First-principles data

compound & space group & case & functional & remark & maximum zone-center phonon frequency (no LO-TO splitting) [cm⁻¹] & measured \\
\hline
B2 PdLi & - & - & LDA & without LO-TO splitting & 407 & - \\
Heusler LuCu2In & Fm-3m & at 15 GPa & PBEsol & without LO-TO splitting & 211 & - \\
Al$_{2}$SeS & Pmn2$_{1}$ & - & MACE-MPA-0 (machine-learned potential) & doubtful: it relaxed to a cell whose proportions differ from the given one's by over 8%; without LO-TO splitting & 386 & - \\
MgGeSn$_{2}$N$_{4}$ & I-4 & - & PET-MAD-S 1.6 (machine-learned potential) & without LO-TO splitting & 682 & - \\
Co$_{5}$Pd$_{3}$ & P-6m2 & - & MACE-MPA-0 (machine-learned potential) & without LO-TO splitting & 237 & - \\
YRu3AlSi & P63/mmc & - & MACE-MPA-0 (machine-learned potential) & without LO-TO splitting & 366 & - \\
cubic ScN & - & - & PBE & without LO-TO splitting & 283 & ScN (Fm-3m): highest zone-centre phonon 340.7 cm⁻¹ (film, spectroscopic ellipsometry) \\
Al$_{2}$NP & P3m1 & (0001) plane strained biaxially by +2% & PET-OMat-S (machine-learned potential) & without LO-TO splitting & 627 & - \\
MoSSe & - & isolated sheet & Stillinger-Weber (force field) & without LO-TO splitting & 490 & - \\
YBa2NbO6 & P4/mmm & - & MACE-MPA-0 (machine-learned potential) & without LO-TO splitting & 752 & YBa2NbO6 (Fm-3m): highest zone-centre phonon 806 cm⁻¹ (powder, Raman) \\
SnSi5C4Ge2 & Pmm2 & - & PET-OMat-S (machine-learned potential) & without LO-TO splitting & 701 & - \\
wurtzite CdO & P6$_{3}$mc & (11-20) plane strained biaxially by +3% & PET-OMat-S (machine-learned potential) & without LO-TO splitting & 418 & unstrained CdO (rocksalt, Fm-3m): highest zone-centre phonon 262 cm⁻¹ (infrared measurements) \\
HfNbC2 & P4/mmm & +3% biaxial strain in the (001) plane & PBEsol & without LO-TO splitting & 650 & - \\
Li6O2ClBr & P4/mmm & +3.6% uniaxial strain along [001] & MACE-MPA-0 (machine-learned potential) & without LO-TO splitting & 525 & - \\
In$_{2}$PAs & P-4m2 & - & revPBE+D3(BJ) & without LO-TO splitting & 305 & - \\
Fe2Co3Ag3 & P4mm & - & PET-OMat-S (machine-learned potential) & without LO-TO splitting & 234 & - \\